compound  space group  case  functional  remark  result  observed
Mo1 Se1 Te1  P2_1/m  freestanding sheet, N = 2 layers  PBE+D3(BJ)  -  cleaving energy 0.55 J/m^2  -
Rb4MoS4  P-43m  -  DFT-PBEsol  -  calculated energy band gap 0.27 eV  -
L11 PtAg  R-3m  (11-20) facet, film thickness 9.7 Å  EAM (force field)  -  surface energy 1.83 J/m^2  -
Hf1 O8 Sn3  C2/m  N-for-O substitution (site 3 of 3), sublattice concentration 1/16  DFT (LDA)  -  unit-cell parameter a 9.526 Å; unit-cell edge length b 6.404 Å; c 4.763 Å; average nearest-neighbor distance at the 3-coordinate dopant site 2.090 Å; relative change in volume per atom 0.972 %  -
Ti2NiSn  Ama2  (100) surface, 9.1 Å film  DFT-PBE  -  Fermi-level density of states 1.071 states/eV per atom  -
Ga1 In1 O6 Sc2  R3  -  hybrid DFT (HSE06)  -  calculated energy band gap 5.48 eV  -
Hg1 Li8 Na4 Pb3  Pm-3m  -  DFT-PBEsol  -  near-Fermi-level density of states (DOS, window half-width ≈ 0.4 eV) 0.362 states/eV per atom  -
Al1 In1 N3 Sc1  P3m1  -  LDA (VWN)  -  calculated largest gap near E_F 1.594 eV; calculated energy of the lowest unoccupied state relative to the highest occupied state 1.594 eV  -
Fe2 Ni3  -  slab cut parallel to the (100) plane, t_film ≈ 7 Å, surface ∥ parent {211}_cubic, outermost Ni → Co  DFT-PBE  -  E_vac − E_F 4.43 eV  -
Al1 Au1 Ga1  -  slab cut parallel to the (110) plane, around 11 Å in thickness  DFT-PBEsol  -  E_vac − E_F 4.63 eV  -
rokühnite (H4FeO2Cl2)  -  -  DFT (r2SCAN)  doubtful: it relaxed to a cell whose proportions differ from the given one's by over 8%  magnetic moment 0.44 μB per atom  saturation moment per atom 0.4722 μB (in a saturating field, 4 K, static-field magnetization)
ordered CdS0.5Se0.5  P4/nmm  (100) facet, film thickness 4.0 Å  DFT-PBEsol  -  EA 4.33 eV  -